Calculated properties

- PaU2Se6 (space group P-62m): HSE06 computed band gap 0.00 eV
- Tl4SnTe3 (space group R-3m), start: HSE06: GW (G0W0@HSE06) computed band gap 0.37 eV
- Ba4Cu3FeO8 (space group P4_2/mmc): HSE06 computed band gap 2.57 eV
- KAuO2 (potassium aurate) (space group Pmmm): HSE06 computed band gap 2.87 eV
- CeMgF6 (space group Fm-3m): r²SCAN+rVV10 computed band gap 3.32 eV
- RbCaF3 (rubidium calcium fluoride) (space group I4/mcm): r²SCAN0 computed band gap 10.10 eV; vs experiment: RbCaF3 (Pm-3m): band gap = 10.9 eV
- Ba5Sb3H (space group P6_3/mcm): PBE computed band gap 0.34 eV
- Rb2PbF6 (rubidium hexafluoroplumbate) (space group Fm-3m): HSE06 computed band gap 5.63 eV
- K2AuO (space group Pnnm): HSE06 computed band gap 2.49 eV
- NaLaS2 (sodium lanthanum sulfide) (space group R-3m): HSE06 computed band gap 3.33 eV
- Ba2Cu2MgS4 (space group Fddd): HSE06 computed band gap 0.05 eV
- LiI (space group P63mc): PBE computed band gap 4.38 eV; vs experiment: LiI (P63mc): optical gap = 6.12 eV (film, exciton spectrum)